{"formula": "(100) Ga2AlNP2 surface", "sg": "I-4m2, tetragonal", "case": "film thickness 7.3 Å", "xc": "SOGGA", "electron affinity (EA) [eV]": 4.46}
{"formula": "SrZn2P2", "sg": "I4/mmm", "case": "(100) surface, 11.7 Å film", "measured": "bulk SrZn2P2 (P-3m1): smallest direct gap 1.89 eV (powder, diffuse reflectance)", "xc": "HSE06", "calculated Eg (direct) [eV]": 0.688}
{"formula": "cubic indium monoarsenide", "sg": "F-43m, cubic", "case": "neutral indium monovacancy, supercell of 32 atoms", "xc": "PBEsol", "remark": "doubtful", "total magnetic moment per cell [Bohr magnetons]": 0.447, "maximum local spin moment [Bohr magnetons]": 0.016}
{"formula": "Sc6As3SeS2", "sg": "C2/m, monoclinic", "case": "neutral scandium monovacancy (next to 3 As and 3 S), supercell of 36 atoms", "xc": "HSE06", "N(E) within ~0.4 eV of EF [states/eV per atom]": 0.260}
{"formula": "nickel gold silicide (Ni4Au2Si7)", "case": "film, in (001) orientation,, ~8 Å thick", "xc": "r²SCAN", "N(E) within ~0.2 eV of EF [states/eV per atom]": 0.460}
{"formula": "LiYPo2", "sg": "R-3m", "case": "(11-20) surface, 13.1 Å film", "xc": "HSE12", "electron affinity (EA) [eV]": 3.27}
{"formula": "Au2Ag3 intermetallic", "case": "film, in (100) orientation,, approximately 10 Å thick, with Cu on the outermost Ag sites", "xc": "PBEsol", "⟨dNN⟩ [Å]": 2.633, "thickness between the outermost atoms [Å]": 6.970, "substituent–host nearest-neighbor distance in the film [Å]": 2.608}
{"formula": "Ca4Mg6ZnIn3 intermetallic", "sg": "P1, triclinic", "xc": "PET-MAD-S 1.6 (machine-learned potential)", "formation energy [eV/atom]": -0.30}